First-principles data

DFT-r2SCAN gives AlRhZrO5 (P21/c) a net spin moment of 0.00 μB/atom.
DFT-r2SCAN gives B20 CoSi (P213) a lowest zone-center optical phonon frequency of 205 cm^-1 and a highest Γ-point phonon frequency without LO–TO splitting of 441 cm^-1. In experiments on CoSi (P213), the highest zone-centre phonon is 420 cm⁻¹ (single crystal, infrared reflectivity).
DFT-r2SCAN predicts that Ga2RuO6 (P21/c) has a calculated energy gap of 0.08 eV.
DFT-r2SCAN predicts that LaInGa2O6 (Pbcn) has a net spin moment of 0.00 μB/atom.
r2SCAN+rVV10 gives BiRu3O9 (P3c1) a density ρ of 6.85 g cm⁻³, a decomposition energy (negative if stable) of 132 meV per atom and a cohesive energy of 4.74 eV/atom.
DFT-r2SCAN predicts that Fe3Rh4In (P4/mmm) has a bulk modulus K of 199 GPa.
DFT-r2SCAN predicts that Ag2ZnRuO4 (P-1) has a formation energy from the elements of -0.90 eV/atom.
DFT-r2SCAN predicts that GdCo (I41/amd) has a G-modulus of 25 GPa and an elastic modulus of 64 GPa.
DFT-r2SCAN gives NbCu2 (P6/mmm) a G-modulus of 89.2 GPa and an elastic modulus of 230 GPa.
DFT-r2SCAN gives HfSn3 (Cmmm) a density ρ of 8.40 g cm⁻³, a decomposition energy (negative if stable) of 58 meV per atom, a cohesive energy of 4.18 eV/atom and a DOS(EF) of 0.38 per eV per atom.
DFT-r2SCAN gives NaLiGe2 (I-42d) (non-spin-polarized) a density ρ of 2.63 g cm⁻³ and a cohesive energy of 2.77 eV/atom.
DFT-r2SCAN predicts that the (001) surface of ZnGa2S4 (P-42m) has a surface energy σ of 0.61 J/m².